We ran B3LYP on Ge1 N4 Si2 [Pm] (at 5 GPa) and found that its calculated band-gap energy is 5.7 eV. We ran PBE+U on Mn2 O6 Sn1 Ti1 [R3] and found that its calculated band-gap energy is 1.5 eV. We ran DFT (PBEsol) on Al1 Ga1 O6 Ti2 [R3] (-1.5% biaxial strain in the (0001) plane) and found that its calculated band-gap energy is 0.0 eV. When K4 P2 Zn1 [C222₁] is calculated with HSE06@PBE, the calculated band-gap energy is 1.8 eV. When C2 Si1 Zr1 [P3m1] (+2% biaxial strain in the (0001) plane, other dimensions held) is calculated with HSE06 hybrid DFT, the calculated band-gap energy is 1.5 eV. We ran HSE06@PBE on Ga1 Nb1 O6 Pb2 [P4/mmm] and found that its calculated band-gap energy is 2.8 eV. When Ca1 O6 Pb1 Ti2 [R3m] (-3% biaxial strain in the (0001) plane) is calculated with LAK, the calculated band-gap energy is 2.8 eV. When antimony(III) telluride [R3̄m] (-1% biaxial strain in the (0001) plane) is calculated with DFT (PBE), the calculated band-gap energy is 0.0 eV. Experiment gives unstrained Sb2Te3 (R-3m) a band gap of 0.3 eV (300 K). We ran DFT (PBEsol) on HfWO5 [Pm] and found that its calculated band-gap energy is 0.3 eV. We ran DFT (PBE) on AgMnO2 [R-3m] and found that its calculated band-gap energy is 0.0 eV. In the lab, AgMnO2 (C2/m) shows a band gap of 1.43 eV (powder, indirect optical transition). We ran TPSS on Ge1 O7 Si1 Y2 [Pm] (+2% biaxial strain in the (001) plane, other dimensions held) and found that its calculated band-gap energy is 4.3 eV. We ran PBE0@PBE on Ge3 Hf3 N8 [R3] and found that its calculated band-gap energy is 4.2 eV. We ran HSE06@PBE on zinc blende aluminium phosphide [F4̄3m] and found that its calculated band-gap energy is 2.3 eV. When AlP (F-43m) is measured, the band gap is 2.45 eV (zincblende, 298 K, indirect). We ran DFT-LDA on Al1 Ga1 O6 Sc2 [Cm] (on the lattice of In2GaAlO6) and found that its calculated band-gap energy is 3.6 eV. We ran HSE06 hybrid DFT on Fe1 Na4 O3 [Cc] (+2% uniaxial strain along [001]) and found that its calculated band-gap energy is 1.8 eV. When Hf1 Nb1 O8 Zr2 [P4̄m2] (at 4 GPa) is calculated with r2SCAN meta-GGA, the calculated band-gap energy is 0.0 eV.